Crystal, Symmetry, System, Theory, Remark, Result, experiment
tetragonal BaCa2Al, "P4/mmm, No. 123", -, DFT-PBEsol, -, frequency of the lowest Γ-point optical mode (negative values denote imaginary frequencies) 52.03 cm⁻¹, -
TaTi3V2Cu2, Pmm2, -, BEEF-vdW, -, atomic volume 15.0 A^3/atom, -
NaRbSe, P4/nmm, -, PET-OMat-S (machine-learned potential), -, frequency of the lowest Γ-point optical mode (negative values denote imaginary frequencies) -81.75 cm⁻¹, -
cubic Pd3In, "Pm-3m, No. 221", -, TPSS, -, mean density of states in a window of roughly ±0.2 eV centred on EF 0.817 states/eV per atom; Fermi velocity averaged over the Fermi surface 3.508 10⁵ m/s, -
trigonal BeZn5S6, "P3m1, No. 156", -, PET-MAD-S 1.6 (machine-learned potential), -, formation enthalpy -1.03 eV/atom, -
tetragonal Cs3AuI2, "I4/mmm, No. 139", -, revTPSS, -, atomic volume 57.5 A^3/atom, -
tetragonal K2NaLiTe2, "P-4m2, No. 115", -, WC, doubtful, directionally averaged hole effective mass (harmonic mean) 0.655 m₀, -
rhombohedral Cd2Hg2SeTe3, "R3m, No. 160", -, TASK, -, computed minimum direct band gap 0.334 eV, -
rhombohedral SrZn2Ga, "R-3m, No. 166", -, DFT-HSE06, -, S-wave velocity of the polycrystalline material 2.010 km/s; Debye characteristic temperature from elastic data 232.5 K, -
CaBi2HfO6, R3, at 6 GPa, AM05, -, computed E_gap 3.13 eV, -
rhombohedral Ge3Sn3C2, "R3m, No. 160", -, DFT-r2SCAN, -, mean density of states in a window of roughly ±0.2 eV centred on EF 0.181 states/eV per atom, -
PdPbS4, C2/m, -, optB86b-vdW, -, atomic volume 21.0 A^3/atom, -
Mg5CdZn4Sn2, I4/mmm, "+2.4% biaxial strain in the (001) plane, other dimensions held", DFT-r2SCAN, -, mean NN distance 2.935 angstrom; shortest Mg–neighbor distance in the first coordination shell 2.867 angstrom; longest Mg–X distance (X = first-shell neighbor) 3.298 angstrom, -
cubic nitrogen dioxide, "Im-3, No. 204", -, r2SCAN+D3(BJ), -, frequency of the lowest Γ-point optical mode (negative values denote imaginary frequencies) 61.14 cm⁻¹, -
triclinic Ag2InGaSeTe3, "P1, No. 1", at 6 GPa, DFT-HSE06, -, mass density 6.485 g/cc; mean NN distance 2.525 angstrom; shortest Ga–neighbor distance in the first coordination shell 2.378 angstrom; longest Ga–X distance (X = first-shell neighbor) 2.570 angstrom; ΔV/V -10.99 %, -
cubic CuZnIn, "F-43m, No. 216", on the lattice of PtZnIn, DFT (LDA), -, frequency of the lowest Γ-point optical mode (negative values denote imaginary frequencies) 104.2 cm⁻¹, -
wurtzite GaN, P63mc, -, DFT-r2SCAN, -, atomic volume 11.4 A^3/atom, volume = 11.52 Å³/atom (diffraction)
cubic Si4C3Ge, "P-43m, No. 215", "+1% biaxial strain in the (001) plane, other dimensions held", DFT-HSE06, -, computed E_gap 0.00 eV, -
B2 CoGa, "Pm-3m, No. 221", +1% uniaxial strain along [001], DFT-HSE06, -, computed E_gap 0.00 eV, -
chalcopyrite cadmium germanium phosphide, "I-42d, No. 122", +0.5% biaxial strain in the (001) plane, DFT-PBEsol, without LO-TO splitting, highest optical phonon frequency at Γ 376 cm⁻¹, -
hexagonal tin dioxide, "P6322, No. 182", -, DFT-PBEsol, -, highest Gamma-point phonon wavenumber of the calculated cell 930.3 cm⁻¹, -
rhombohedral In3Al2P4Sb, "R3m, No. 160", -, r2SCAN+rVV10, -, atomic volume 25.0 A^3/atom, -
SrCaS2, R-3m, -, AM05, -, frequency of the lowest Γ-point optical mode (negative values denote imaginary frequencies) 130.8 cm⁻¹, -
SnGeO4, I-4m2, +1% biaxial strain in the (001) plane, rigid-ion Morse (force field), -, "total energy per atom referenced to zero strain 2.529 meV per atom; average in-plane normal stress (+ tensile, − compressive) 3.431 GPa", -
trigonal Sn2Ge5Si, "P3m1, No. 156", -, DFT-PBEsol, -, frequency of the lowest Γ-point optical mode (negative values denote imaginary frequencies) 39.74 cm⁻¹, -
monoclinic Ba2Fe2Rh2BiAs3, "C2, No. 5", -, r2SCAN+rVV10, -, mean density of states in a window of roughly ±0.2 eV centred on EF 0.521 states/eV per atom, -
MoSi2-type Ti2Pd, "I4/mmm, No. 139", -, DFT-HSE06, -, formation enthalpy -0.52 eV/atom, -
cubic HfZrMn4, "F-43m, No. 216", -1% uniaxial strain along [110], DFT-HSE06, doubtful, total energy per atom referenced to zero strain 1.011 meV per atom; uniaxial tensile stress (negative in compression) -1.818 GPa, -
trigonal Mg6Pd2Ga, "P-3m1, No. 164", -, r2SCAN+SOC, -, mean density of states in a window of roughly ±0.2 eV centred on EF 0.271 states/eV per atom, -
CsK3H4, I4/mmm, at 1.5 GPa, DFT-r2SCAN, -, lattice parameter a 5.723 angstrom; c-axis length 11.31 angstrom; mass density 2.280 g/cc; mean NN distance 2.759 angstrom; shortest Cs–neighbor distance in the first coordination shell 2.861 angstrom; longest Cs–X distance (X = first-shell neighbor) 3.020 angstrom, -
Li3ClIBr, Cc, -, DFT-PBEsol, -, incompressibility 20 GPa, -
tetragonal NbRh2Zn, "P4/mmm, No. 123", -, DFT-HSE06, -, frequency of the lowest Γ-point optical mode (negative values denote imaginary frequencies) 106.6 cm⁻¹, -